First-principles data

When HoBi in Fm-3m is calculated with GGA-PBE, the cell volume per atom is 31.3 Å^3/atom. Measurements on it find a volume of 30.20 Å³/atom (diffraction).